DFT results

[HSE06+D3] Zr2TiS6 (No. 12), sheet, 1 layer thick: E_vac − E_CBM = 5.3 eV
[rVV10] CdHg2S2Se (No. 5), neutral missing Se atom, 24-atom cell, chemical potentials of the pure elements: ΔEf = 1.1 eV
[HSE06] Hf6ZrTi2 (P6/mmm), (10-10) surface, 16.8 Å film (remark: doubtful: it includes the strain energy of another functional's geometry): specific surface energy = 2.2 J m-2
[PBEsol] GdPt2In(10-10) surface (No. 194), 7.9 Å thick: average nearest-neighbor distance = 2.713 Å, height difference between the highest and lowest nuclei in the film = 6.178 Å, min. internuclear distance = 2.630 Å
[r2SCAN+SOC] UMoC2(001) surface (No. 62), 16.5 Å thick: electronic density of states near the Fermi level (within about 0.2 eV) = 1.103 states/eV per atom
[LDA] PuBi (Fm-3m): electronic density of states near the Fermi level (within about 0.4 eV) = 4.030 states/eV per atom, spin polarization ratio near the Fermi energy = 92.93 %, largest atomic spin magnetic moment = 4.921 μB [lab value: ordered moment 0.5 μB (for Pu)]
[MACE-MPA-0+D3(BJ) (machine-learned potential)] ordered ReS1.5Se0.5 (No. 2): incompressibility = 66 GPa
[optB88-vdW] Hf2ZrNi3PdAs4 (No. 8) (remark: doubtful: it includes the strain energy of another functional's geometry): enthalpy of formation = -0.6 eV atom⁻¹
[PBEsol] CaYIr (F-43m): incompressibility = 71 GPa
[EAM (force field)] PtPd4Ag4 (No. 139): V/N = 16 Å³ per atom
[PBEsol] Ba2SrFeO6(100) surface (No. 87), 8.8 Å thick: electronic density of states near the Fermi level (within about 0.2 eV) = 0.392 states/eV per atom, spin polarization ratio near the Fermi energy = -34.33 %, largest atomic spin magnetic moment = 2.281 μB
[HSE06] α-SnF2 (C2/c), Ge substituting for Sn (3-fold site), 12.5% Ge: a = 13.83 Å, lattice constant b = 5.114 Å, cell parameter along the c axis = 14.03 Å, mean dopant–neighbour distance over the 3 closest atoms = 1.876 Å, relative change in mean atomic volume = 0.052 %
[HSE06] K2TlAsCl6 (No. 146), Rb at the K position (site 1 of 2), 1 in every 6 substituted (remark: doubtful: it includes the strain energy of another functional's geometry): substitution energy = 0.0 eV
[rev-vdW-DF2] BaBiSbO4 (No. 12): V/N = 20 Å³ per atom
[PBEsol] ZrRuSi (No. 9), neutral Ru-on-Zr antisite (11-fold site), 36-atom cell, chemical potentials of the pure elements: ΔEf = 2.2 eV
[HSE06] TiNiCu2(101) surface (No. 129), 8.8 Å thick (remark: doubtful: it includes the strain energy of another functional's geometry): specific surface energy = 2.3 J m-2
[PBEsol] Co3Ni3Cu (P63/m): C13 = 130.8 GPa, C33 = 418.8 GPa, C44 = 71.70 GPa, largest atomic spin magnetic moment = 1.691 μB, Poisson's ratio νH in the Hill approximation = 0.321, longitudinal acoustic velocity (polycrystalline average) = 6.078 km s⁻¹
[HSE06] MgBeHg6S8 (No. 216): average electron effective mass = 0.14 m_0
[HSE06] B1 plutonium antimonide(001) surface, 6.1 Å thick (remark: doubtful: it includes the strain energy of another functional's geometry): specific surface energy = 0.0 J m-2
[PBEsol] TaCrAlC, (10-10) film, film thickness ~8 Å, plane indexed on the ordered lattice, Si replacing the outermost Al atoms: average nearest-neighbor distance = 2.125 Å, out-of-plane distance between the outermost atoms = 6.532 Å, nearest-neighbour distance from a substitution site to the rest of the slab = 2.446 Å
[PBEsol] ZrRhGa (P-62m), (10-10) surface, 6.2 Å film: specific surface energy = 2.2 J m-2
[rSCAN] Hg2Be3Se3Te2 (No. 8): V/N = 24 Å³ per atom
[WC] GdP (gadolinium monophosphide), (001) film, roughly 8 Å in thickness, outermost Gd sites occupied by Y: total magnetic moment per atom = 1.2 μB per atom
[MS1] Mg3Y3PtPd2 (No. 157), neutral Pt-on-Y antisite, 54-atom cell, chemical potentials of the pure elements (remark: doubtful: it includes the strain energy of another functional's geometry): ΔEf = 1.4 eV